First-principles data

LDA gives Ge4SSe2Te in Pm (-3% uniaxial strain along [010], other dimensions held) (remark: doubtful: the gap is so narrow that the bands may be inverted) a hole effective mass mh* harmonically averaged over directions of 0.368 m_0. WC predicts that MgZnGeSb2 in P-6m2 has a DOS within ~0.2 eV of EF of 0.363 states/eV per atom. GFN1-xTB (tight binding) gives rhombohedral Bi2Se3 in R-3m (remark: without LO-TO splitting) a highest-frequency Γ mode without LO–TO splitting of 208 cm-1. Measurements on Bi2Se3 (R-3m) find a highest zone-centre phonon of 174.5 cm⁻¹ (single crystal, Raman scattering). CHGNet 0.3.0 (machine-learned potential) gives chalcopyrite MgSiP2 a V/N of 21 Å³ per atom. In the lab, it shows a volume of 20.65 Å³/atom (diffraction). PBE+D3(BJ) predicts that ScVAs2Br2 in Pm (+1.5% uniaxial strain along [010]) has a unit cell dimension a of 6.078 Å, a unit-cell parameter b of 3.604 Å, a unit cell dimension c of 6.292 Å, a mass per unit volume of 4.887 g/cm3, an average nearest-neighbor distance ⟨dNN⟩ of 2.508 Å and a shortest Sc nearest-neighbour distance of 2.671 Å. GGA-PBEsol gives InGa2Al2As5 in I-4m2 (+3% biaxial strain in the (001) plane, other dimensions held) (remark: doubtful: the gap is so narrow that the bands may be inverted) a hole effective mass mh* harmonically averaged over directions of 0.052 m_0. GGA-PBE predicts that Pb2SSe in R-3m (+2% biaxial strain in the (11-20) plane) has a computed minimum direct band gap of 0.525 eV. Experiment gives unstrained PbS0.5Se0.5 (alloy, Fm-3m) a band gap of 0.33 eV (300 K). GGA-PBEsol gives CdHgS2 in P3m1 (-1% uniaxial strain along [11-20]) a V/N of 25 Å³ per atom. GFN1-xTB (tight binding) predicts that Si4GeSn3 in P2 has a V/N of 25 Å³ per atom. PET-MAD-S 1.6 (machine-learned potential) gives CsAlH4 in I-4m2 an E_f of -0.2 eV atom⁻¹. In experiments on CsAlH4 (phase not stated), the formation enthalpy is -165 kJ/mol (298 K). PBE+D3(BJ) gives Na5Cl4Br in R-3m a computed minimum direct band gap of 4.317 eV. GGA-PBEsol gives Pb4SeS3 in Pm-3m a unit cell dimension a of 5.961 Å, a mass per unit volume of 7.869 g/cm3 and an average nearest-neighbor distance ⟨dNN⟩ of 2.981 Å.